- Pb7Bi4Se13 (C2/m): optB88-vdW volume 30.0 Å³ per atom [observed: volume 28.80 Å³/atom (300 K, diffraction)]
- B2 RuGa (Pm-3m): MACE-MPA-0 (a learned potential that was trained on PBE), at its own relaxed structure and not DFT's volume 14.0 Å³ per atom [observed: volume 13.64 Å³/atom (diffraction)]
- chalcopyrite magnesium silicon diphosphide: revPBE volume 21.6 Å³ per atom [observed: volume 20.65 Å³/atom (diffraction)]
- tetragonal thallium monoselenide: SCAN volume 28.9 Å³ per atom [observed: volume 28.02 Å³/atom (diffraction)]
- rock-salt SrS (Fm-3m): r2SCAN volume 27.6 Å³ per atom [observed: volume 27.14 Å³/atom (diffraction)]
- HgCl2 (corrosive sublimate) (Pnma): LAK volume 28.1 Å³ per atom [observed: volume 27.37 Å³/atom (diffraction)]
- PtHg2 (P4/mmm): r2SCAN volume 22.3 Å³ per atom [observed: volume 21.33 Å³/atom (diffraction)]
- ZnSeO3 (zinc selenite) (Pbca): optB88-vdW volume 13.6 Å³ per atom [observed: volume 13.40 Å³/atom (diffraction)]